Calculated properties

PBEsol run on BaH2GeO4 [I-42d], in the unit cell of SrH2GeO4 finished: calculated electronic band gap = 4.7 eV
GW (G0W0@PBE) run on In2AlAs3 [P3m1] finished: calculated electronic band gap = 0.7 eV
PBE0@PBE run on rock-salt ZnO finished: calculated electronic band gap = 3.4 eV; vs experiment: ZnO (hexagonal): band gap = 3.3 eV (298 K, direct, approximate)
LDA run on rock-salt HfN, under 3 GPa pressure finished: calculated electronic band gap = 0.0 eV; vs experiment: HfN (Fm-3m) at ambient pressure: band gap = 0 eV (a metal, no gap)
PBEsol run on LaN3O6 [R3m], under biaxial strain of -3.6% in the (0001) plane finished: calculated electronic band gap = 2.2 eV
PBE+D3(BJ) run on SnAl2GeO6 [R3], under biaxial strain of +2.4% in the (0001) plane finished: calculated electronic band gap = 1.2 eV
MS2 run on calcite LuBO3 [R-3c] finished: calculated electronic band gap = 5.3 eV
r2SCAN+rVV10 run on Pb3SSe2 [I4/mmm] finished: calculated electronic band gap = 0.5 eV